Cd₅SnS₄Te₂ (P3m1) by PET-OMat-S (machine-learned potential) → cell volume per atom 30.8 A^3/atom
fcc Au, uniaxial strain ε = -1.5% along [001] by HSE06 → cell volume per atom 17.5 A^3/atom [observed: unstrained Au (Fm-3m): volume = 16.88 Å³/atom (293 K, diffraction)]
RbHgGaF₆ (P312) by SevenNet-0 (machine-learned potential) → cell volume per atom 19.1 A^3/atom
LiLuC₂O₆ (R3̄) by WC → cell volume per atom 10.3 A^3/atom
SrMg₂H₆ (P4/mmm), under an applied pressure of 16 GPa by r²SCAN → cell volume per atom 10.0 A^3/atom
Al₅InAs₆ (P3̄1m), uniaxial strain ε = -3% along [11̄00] by LDA → cell volume per atom 18.4 A^3/atom
Cd3HgSTe3 (Pm) by rSCAN → cell volume per atom 32.7 A^3/atom
Li3AgBr4 (I-42m) by r²SCAN → cell volume per atom 26.2 A^3/atom
CuC₂NH₂Br (P1̄) by r2SCAN+D4 → cell volume per atom 13.4 A^3/atom [observed: volume = 13.89 Å³/atom (120 K, diffraction)]
ZrNb₂ReS₈ (P3m1), (0001)-plane biaxial strain: +1.6% by r2SCAN+D3(BJ) → cell volume per atom 20.4 A^3/atom
YTlPbI₆ (P312) by MS-PBEl → cell volume per atom 50.0 A^3/atom
SnGe₇Si₄ (P3m1) by BLYP → cell volume per atom 25.0 A^3/atom
CsRbK₄Te₂H₂ (I4/mmm), uniaxial strain ε = -1.5% along [110] by PBEsol → cell volume per atom 32.0 A^3/atom
PbCdSn₂Se₄ (Pmmm) by PET-MAD-S 1.6 (machine-learned potential) → cell volume per atom 26.7 A^3/atom
cubic BAs by PET-OMat-S+D3(BJ) (machine-learned potential) → cell volume per atom 13.6 A^3/atom [observed: volume = 13.63 Å³/atom (diffraction)]
La₄Hf (R3̄m), under an applied pressure of 2 GPa by PET-MAD-S 1.6 (machine-learned potential) → cell volume per atom 30.4 A^3/atom
AgPd (P4/mmm), superlattice with 3/3 periodicity by r2SCAN+rVV10 → cell volume per atom 15.7 A^3/atom
xenotime-type LuPO₄ by r²SCAN → cell volume per atom 11.5 A^3/atom [observed: volume = 11.45 Å³/atom (diffraction)]
KScO₂ (P4/nmm) by PET-OMAD-S (machine-learned potential) → cell volume per atom 16.3 A^3/atom
Rb₂AlGaSiGe (Cm) by r²SCAN → cell volume per atom 30.1 A^3/atom
Al₂GaAs₃ (R3) by optB88-vdW → cell volume per atom 23.8 A^3/atom
TiMo₃ (P4/mmm) by PET-OMAD-S (machine-learned potential) → cell volume per atom 15.2 A^3/atom
HfVSe₂Te₂ (P2/m) by r2SCAN+D3(BJ) → cell volume per atom 25.5 A^3/atom
PdAu₂Zn₂ (R3̄m), under an applied pressure of 6 GPa by HSE06 → cell volume per atom 15.0 A^3/atom
Bi₃Sb₂Te (P3̄m1) by HSE06 → cell volume per atom 32.0 A^3/atom
NaGeP (P6₃mc) by r²SCAN → cell volume per atom 21.5 A^3/atom
InGaS₂Se (Cm) by HSE06 → cell volume per atom 25.6 A^3/atom
MnPtNi₄ (Cmmm), uniaxial strain ε = -0.75% along [100] by HSE06 → cell volume per atom 12.6 A^3/atom
Y₂RuP (Amm2) by HSEsol → cell volume per atom 20.2 A^3/atom
C49 TiSi2 (Cmcm) by r2SCAN-L → cell volume per atom 14.3 A^3/atom [observed: TiSi2 (Fddd): volume = 14.14 Å³/atom (diffraction)]
Cd₂Sn₂S₃Te (Amm2) by rVV10 → cell volume per atom 25.6 A^3/atom
RaBe₂AsP (Cmcm) by HSE06 → cell volume per atom 19.6 A^3/atom